{"formula": "FeCoSi", "sg": "Pnma", "xc": "r2SCAN meta-GGA", "largest atomic moment [μB]": 2.60, "magnetisation [T]": 1.20, "size of the spin polarisation at Fermi level [%]": 45, "lead of parallel spins over the best other order [meV per magnetic atom]": 37}
{"formula": "K₂Cr₅S₈", "sg": "R3̄m", "xc": "DFT (PBE)", "volume [Å³/atom]": 21.1}
{"formula": "LuRh5", "sg": "P6/mmm", "xc": "r2SCAN meta-GGA", "magnetic moment [μB/atom]": 0.00}
{"formula": "CrTiSiO₅", "sg": "P1̄", "xc": "a test of r²SCAN+U's magnetic order (no splitting calculated)", "mean altermagnetic splitting in HSE06 [eV]": 0.000}
{"formula": "Gd₃(OH)₃S₃·H₂O", "sg": "Cm", "xc": "r²SCAN+rVV10", "density [g/cm³]": 5.10, "energy above competing phases [meV/atom]": 28, "cohesive energy [eV/atom]": 5.01}
{"formula": "K₃BAs₂", "sg": "Immm", "xc": "r2SCAN meta-GGA", "magnetic moment [μB/atom]": 0.00}
{"formula": "ThAuIn", "sg": "F4̄3m", "xc": "r2SCAN meta-GGA", "density [g/cm³]": 11.02, "energy above competing phases [meV/atom]": -73, "cohesive energy [eV/atom]": 4.65}
{"formula": "ArNi₂O₄", "sg": "R3̄m", "xc": "r²SCAN+rVV10", "formation energy [eV/atom]": -0.78}
{"formula": "LiTlCoS2", "sg": "Cccm", "xc": "r2SCAN meta-GGA", "volume [Å³/atom]": 20.6}
{"formula": "Na₂FeF₄", "sg": "Pbam", "xc": "r²SCAN+U", "remark": "the magnetic order is undecided", "largest atomic moment [μB]": 3.44, "magnetisation [T]": 0.54, "lead of parallel spins over the best other order [meV per magnetic atom]": 0.0}
{"formula": "WSi₄ON₆", "sg": "P6̄m2", "xc": "HSE06 hybrid DFT", "calculated least direct gap [eV]": 3.01}
{"formula": "Ba2Si", "sg": "Pnma", "xc": "DFT (PBE)", "formation energy [eV/atom]": -0.34, "experimental value": "formation enthalpy -107 kJ/mol (powder, Knudsen effusion vapour pressures)"}